Simulation summary

1. magnesium zinc oxide MgZn₂O₃ in Pmm2, orthorhombic, neutral missing Zn atom (V_{Zn}) (site 1 of 3), 24 atoms/cell: DFT-r2SCAN total spin moment ms of the cell 2 μ_B, maximum local spin moment 0.385 μ_B
2. Ge₂ScSi₂V in Amm2, orthorhombic, (010) face, 5.4 Å thick layer: DFT-PBEsol electron work function 4.34 eV
3. tantalum tungsten silicide TaW₃Si₈ in P4/mmm, tetragonal: DFT-PBEsol density of states within about 0.4 eV of the Fermi energy 0.223 states/eV per atom
4. Sb6SeTe8 in P1, neutral Te vacancy (site 2 of 8), 30-atom cell: DFT-PBE average outward relaxation of the first-neighbor shell around the defect -0.113 angstrom, greatest distance moved by any host atom 0.751 angstrom
5. sodium cuprate(III) (NaCuO₂) in C2/m, monoclinic, (010) face, 6.9 Å thick layer: DFT-r2SCAN electron affinity (EA) 3.47 eV
6. Co₃Cu intermetallic in Pm3̄m, cubic: DFT-PBE formation energy from the elements 0.13 eV/atom
7. Ge₇Si₃ in Cm, monoclinic, Sb replacing Ge (Sb_{Ge}) (site 1 of 7), site fraction 1/21: revPBE (remark: doubtful: it includes the strain energy of another functional's geometry) ΔE_sub 0.88 eV
8. scandium indium nitride ScInN₂ in R3̄m, rhombohedral, neutral In-on-Sc antisite (In_{Sc}), biaxially strained by +1.6% in the (0001) plane ({111} in cubic notation), cell of 28 atoms, elemental reference states: DFT-PBEsol formation energy 4.50 eV
9. FeCo₅ intermetallic in P6̄m2, hexagonal, Ni replacing Co (Ni_{Co}) (site 3 of 3), dopant: Ni, 2.22%: DFT-PBEsol cell length a 2.456 angstrom, c-axis length 12.04 angstrom, mean dopant–neighbour distance over the 12 closest atoms 2.448 angstrom, change in cell volume per atom 0.083 %
10. calcium nitride hydride (Ca₂NH) in P3̄m1, trigonal, (101̄0) face, 9.0 Å thick layer: vdW-DF-C09 electron affinity (EA) 0.75 eV
11. As₅GaIn₅Sb in P3m1, trigonal, neutral Ga-on-In antisite (Ga_{In}) (site 5 of 5), 48 atoms per supercell, pure elements as reference: DFT-PBEsol formation energy -0.08 eV
12. wurtzite AlN in P63mc, neutral N interstitial, 36-atom cell, N-rich: DFT (LDA) (remark: doubtful: it includes the strain energy of another functional's geometry) formation energy 3.92 eV
13. NiAl6 in R-3m, (11-20) surface, 5.6 Å film: DFT-PBEsol electron work function 4.24 eV
14. TaWS3Se in P3m1, Bi substituting for Se (next to 3 W), 1 in 6: DFT-r2SCAN density of states within about 0.4 eV of the Fermi energy 0.458 states/eV per atom
15. tellurium-I, (0001) face, 13.9 Å thick layer: DFT (LDA) (remark: doubtful) average nearest-neighbor distance 2.826 angstrom, slab thickness between the outermost nuclei 11.21 angstrom, min. internuclear distance 2.761 angstrom
16. chromium sulfide Cr₃S₄ in C2/m, monoclinic: DFT-PBEsol (remark: not the ground state) volume per atom 14.8 Å3/atom; vs measured: volume 15.71 Å³/atom (diffraction)
17. TaNbP2 in Cm, Ge substituting for P (site 3 of 6), 1 in 18: DFT-r2SCAN cell length a 15.21 angstrom, cell length b 3.334 angstrom, c-axis length 10.05 angstrom, mean dopant–neighbour distance over the 6 closest atoms 2.589 angstrom, change in cell volume per atom 0.613 %
18. Bi₄GeSnTe₈ in C2/m, monoclinic: r²SCAN+rVV10 volume per atom 33.4 Å3/atom
19. zinc cobalt bromide ZnCo₃Br₈, sheet: DFT-PBEsol maximum local spin moment 2.375 μ_B
20. AlAsGa₂P₂ in Cm, monoclinic, (010) face, 7.8 Å thick layer: DFT-HSE06 ionization potential (IP) 5.82 eV
21. tantalum tungsten nitride TaWN₂ in P6̄m2, hexagonal: DFT-r2SCAN volume per atom 10.5 Å3/atom
22. aluminum indium oxide AlInO₃ in P6₃/mmc, hexagonal, (101̄0) face, 5.7 Å thick layer: DFT-r2SCAN average nearest-neighbor distance 1.889 angstrom, slab thickness between the outermost nuclei 4.638 angstrom, min. internuclear distance 1.743 angstrom
23. NiZnSn₂ intermetallic in P3̄m1, trigonal, (112̄0) face, 4.2 Å thick layer: DFT-PBEsol density of states within about 0.2 eV of the Fermi energy 0.623 states/eV per atom
24. barium hafnium zirconium oxide Ba₂HfZrO₆ in P4/mmm, tetragonal, N replacing O (N_{O}) (next to 1 Hf and 1 Zr), dopant: N, 16.7%: SCAN total spin moment ms of the cell 1 μ_B, maximum local spin moment 0.593 μ_B
25. titanium tin oxide TiSnO₄ in I4̄m2, tetragonal, (100) face, 5.8 Å thick layer: HSE03 computed minimum vertical band gap 3.611 eV
26. tin silicide SnSi₅ in P3m1, trigonal, (112̄0) face, 6.0 Å slab, dangling bonds saturated with H: DFT-PBE ionization potential (IP) 4.87 eV
27. platinum disulfide (PtS₂) in P3̄m1, trigonal, sheet, 2 ML: DFT-HSE06 computed Eg 1.37 eV; vs measured: PtS2 (1T layered, P-3m1): band gap 1.03 eV (few layers, film, 3.8 nm, 77 K, STS)
28. indium gallium telluride InGaTe₂ in R3̄m, rhombohedral, neutral missing Te atom (V_{Te}), 28 atoms/cell: DFT-r2SCAN density of states within about 0.4 eV of the Fermi energy 0.387 states/eV per atom
29. cadmium zinc telluride Cd₃ZnTe₄ in Cm, monoclinic, (010) face, 11.3 Å thick layer: revPBE+D3(BJ) ionization potential (IP) 5.21 eV
30. CoGePtSi in P4mm, tetragonal, (110) face, 9.3 Å thick layer: DFT (LDA) electron work function 5.22 eV
31. Fe₂SSe in P4mm, tetragonal: DFT (LDA) density of states within about 0.2 eV of the Fermi energy 0.629 states/eV per atom, ⟨vF⟩ 2.737 10⁵ m/s
32. Mo₂Se₃Te₅V₂ in Pm, monoclinic, sheet, 2 ML: PBE+D3(BJ) energy of cleavage 0.72 J m⁻²